First-principles data

| compound | method | polycrystalline Poisson's ratio ν (Hill average) | isotropic aggregate VP [km/s] | isotropic aggregate VS [km/s] | Debye characteristic temperature from elastic data [K] | experiment |
|---|---|---|---|---|---|---|
| rock salt RbBr | PBEsol | 0.286 | 2.600 | 1.424 | 138.1 | Poisson's ratio 0.298 (NaCl structure, polycrystal, 298 K, Voigt-Reuss-Hill average of single-crystal constants, from single-crystal elastic constants), longitudinal speed of sound 2.591 km/s (isotropic speed), transverse speed of sound 1.382 km/s (NaCl structure, polycrystal, derived from elastic constants and density, VRH average), Debye temperature 131 K (calorimetric, low-temperature limit) |
| fcc Cu | PET-OMAD-S (machine-learned potential) | 0.347 | 4.869 | 2.354 | 350.8 | Poisson's ratio 0.346, longitudinal speed of sound 4.76 km/s (293 K, ultrasonic), transverse speed of sound 2.27 km/s (298 K, rolled), Debye temperature 343 K (calorimetric, low temperature) |